Simulation summary

Crystal, Symmetry, System, Theory, Remark, Atomic volume [Å³ per atom], observed
CaMgPt4, F-43m, -, r²SCAN-L, -, 18.3, -
Sr2TaNO3, Immm, at p = 2 GPa, DFT-HSE06, -, 14.5, -
BaCuZn2, Cmcm, under uniaxial strain of +1.5% in the [100] direction, DFT-PBEsol, -, 22.0, -
Cd6HgTe7, R3m, -, MACE-MPA-0 (machine-learned potential), -, 36.9, -
CsY2TlTe4, P-6m2, -, SG4, -, 35.1, -
SrPbHf2O6, Imm2, "biaxial ε_∥ = +1.5%, (100) plane", DFT-r2SCAN, -, 14.0, -
Cu2O, Imma, +0.5% biaxial strain in the (010) plane, DFT-r2SCAN, -, 13.1, unstrained Cu2O (Pn-3m): volume = 12.97 Å³/atom (diffraction)
LiFeSe2, I-42d, -, DFT-r2SCAN, not the ground state; doubtful: it relaxed to a cell whose proportions differ from the given one's by over 8%, 23.6, -
Hf2Ta3N4, P-3m1, -, r²SCAN-L, -, 12.0, -
SrMgCr2O8, I-4m2, -, CAM-B3LYP+SOC, -, 13.5, -
hexagonal terbium(III) oxide, -, "biaxial ε_∥ = +2%, (0001) plane", SevenNet-0 (machine-learned potential), -, 14.2, unstrained Tb2O3 (C2/m): volume = 14.19 Å³/atom (diffraction)
L21 NbCo2Al, -, -, DFT-r2SCAN, -, 13.0, -
In2Al5As4P3, R3m, -, PET-OMat-S (machine-learned potential), -, 23.9, -
Cu3Au-type Ni3Pt, -, -, EAM (force field), -, 11.4, -
Nb2CSe2, P-3m1, -, rVV10, -, 17.8, -
C2HgN2Se2, C2/m, at p = 1 GPa, r²SCAN+D3(BJ), -, 20.1, -
C17H15NO4, P1, at p = 3 GPa, HSE06+D3, -, 8.2, "C17H15NO4 (P1) at ambient pressure: volume = 10.02 Å³/atom (293 K, diffraction)"
W6Mo3Cr3C7N5, P1, +1% biaxial strain in the (001) plane, MACE-MPA-0 (machine-learned potential), -, 9.9, -
ZrPt2Se6, C2/m, "biaxial ε_∥ = +2.4%, (001) plane", r²SCAN+D3(BJ), -, 23.1, -
Ag2Li2TiS4, Aem2, -, PET-OMat-S (machine-learned potential), -, 21.6, -
Rh3Cu2Ag2, I4/mmm, -, DFT-r2SCAN, -, 14.1, -
SbTeBr, P3m1, -, HSE06+D3, -, 33.4, -
Ga5N4P, I-4m2, "biaxial ε_∥ = +1%, (001) plane", DFT-r2SCAN, -, 13.0, -
Co2Si (dicobalt silicide), Fm-3m, -, DFT-r2SCAN, -, 11.9, Co2Si (Pnma): volume = 10.89 Å³/atom (diffraction)
TaS2 (tantalum disulfide), P21/c, -, DFT-r2SCAN, -, 20.3, TaS2 (Fmm2): volume = 35.06 Å³/atom (diffraction)
CrSO6, P4/mmm, -, LAK, -, 10.9, -
Pb2ScBiO6, Fm-3m, -, DFT-HSE06, -, 14.1, -
ZrGaCd2, I4/mmm, -, DFT-r2SCAN, -, 20.3, -
Al3B2P5, I-4m2, -, PET-MAD-S 1.6 (machine-learned potential), -, 16.7, -
HfNbCSi, R3m, -, DFT-PBEsol, -, 14.5, -
CaK2Se2, P-3m1, "biaxial ε_∥ = +1.6%, (10-10) plane", MS0, -, 32.6, -
TiS (titanium monosulfide), P-6m2, "biaxial ε_∥ = +2.4%, (11-20) plane", GFN1-xTB (tight binding), -, 16.2, unstrained TiS (R-3m): volume = 14.86 Å³/atom (diffraction)